Calculated properties

1. zinc-blende Si0.5Ge0.5 (space group #216): SCAN theoretical band gap 0.78 eV; vs lab value: Si0.5Ge0.5 (alloy, amorphous): optical gap = 1.45 eV (film, hydrogenated a-Si,Ge:H, about 50 at.% Ge, glow discharge, Tauc plot)
2. rhombohedral MgSnCSe (space group #160), -0.8% [11-20] uniaxial strain: PBEsol theoretical band gap 0.00 eV
3. PbSiCSn (space group Pmm2), on the lattice of GeSiCSn: RPBE theoretical band gap 0.00 eV
4. cubic NaLaZr2O6 (space group #225): PBE0@PBE theoretical band gap 5.46 eV
5. tetragonal SrLaAlO4 (space group #107): r2SCAN theoretical band gap 3.54 eV
6. PbI2, sheet: PBE0@PBE theoretical band gap 3.95 eV
7. RuCo2NiSi8 (space group P2/m), -1.2% biaxial strain in the (100) plane: PBE theoretical band gap 0.00 eV
8. cubic ordered Al0.5Ga0.5As (space group #216): PBE theoretical band gap 0.66 eV
9. PdIr3GeSi3 (space group Pm), on the lattice of PdNi3GeSi3: PBEsol theoretical band gap 0.00 eV
10. rhombohedral HfZr4CN4 (space group #160), biaxial ε∥ = +3%, (0001) plane: rSCAN theoretical band gap 0.00 eV
11. hexagonal SrHfSi3O9 (space group #188): HSE06@PBE theoretical band gap 6.59 eV
12. 2H-NbSe2 (space group P63/mmc), +1% biaxial strain in the (0001) plane: optB88-vdW theoretical band gap 0.00 eV; vs lab value: unstrained NbSe2 (P63/mmc): band gap = 0 eV (a metal, no gap)
13. monoclinic AgAlSe2 (space group #6): PBEsol theoretical band gap 0.00 eV; vs lab value: AgAlSe2 (I-42d): band gap = 2.55 eV
14. PdPtP (space group P-62m): LDA theoretical band gap 0.00 eV
15. trigonal ordered TlGaS0.75Se1.25 (space group #156), biaxial ε∥ = -2%, (0001) plane: PBE0 theoretical band gap 1.64 eV
16. cubic AlSb: HSE06@PBE theoretical band gap 1.75 eV; vs lab value: band gap = 1.68 eV (27 K)
17. monoclinic ordered Ga1.5Al0.5BN3 (space group #8): PBEsol theoretical band gap 2.86 eV
18. monoclinic ordered Hf0.5Zr0.5SnO4 (space group #6), using the HfZrTi2O8 cell parameters: r2SCAN theoretical band gap 3.26 eV
19. orthorhombic HfSiO4 (space group #65): HSE06 theoretical band gap 3.49 eV; vs lab value: HfSiO4 (amorphous): band gap = 6.0 eV
20. CaCl2-type CaBr2, under biaxial strain of +2.4% in the (100) plane, other dimensions fixed: vdW-DF-cx theoretical band gap 4.53 eV
21. trigonal La3ScO6 (space group #156): HSEsol theoretical band gap 4.97 eV
22. WC-type NbN (space group #187), +2% [0001] uniaxial strain: PBE theoretical band gap 0.00 eV; vs lab value: unstrained NbN (phase not stated): band gap = 0 eV (a metal, no gap)
23. InAl5N5Sb (space group P3m1), +1% biaxial strain in the (0001) plane: r2SCAN theoretical band gap 0.00 eV
24. hexagonal LuNbSe4 (space group #187), under biaxial strain of +1% in the (0001) plane, other dimensions fixed: r²SCAN+D3(BJ) theoretical band gap 0.00 eV
25. tetragonal MnP4 (space group #139), initial space group I4/mmm: PBEsol (remark: not the ground state) theoretical band gap 0.00 eV; vs lab value: MnP4 (monoclinic 8-layer (8L), C2/c): band gap = 0.28 eV (single crystal, thermal gap, twice the resistivity activation energy, resistivity vs temperature)
26. orthorhombic AuAg2CuIn12 (space group #25), biaxial ε∥ = -0.8%, (100) plane: PBEsol theoretical band gap 0.00 eV
27. trigonal LaLuO3 (space group #156): HSE06 theoretical band gap 5.69 eV; vs lab value: LaLuO3 (perovskite, Pnma): optical gap = 5.6 eV
28. monoclinic MgTi2P2Cl2 (space group #8): r2SCAN theoretical band gap 0.00 eV
29. tetragonal Hf2SeSF4 (space group #123), sheared by +5.4% between the [001] and [110] axes: PBEsol theoretical band gap 1.01 eV
30. β-NaS (space group #194), biaxial ε∥ = +0.5%, (0001) plane: GW (G₀W₀@PBE) theoretical band gap 2.98 eV
31. tetragonal ordered CdSe0.2Te0.8 (space group #82), +4.5% [110] uniaxial strain: HSE06@PBE theoretical band gap 1.29 eV; vs lab value: unstrained CdSe0.2Te0.8 (alloy, F-43m): band gap = 1.43 eV (photoluminescence)
32. Ti3Pt3GeSi2 (space group P-62m), +1% biaxial strain in the (0001) plane: r²SCAN+rVV10 theoretical band gap 0.00 eV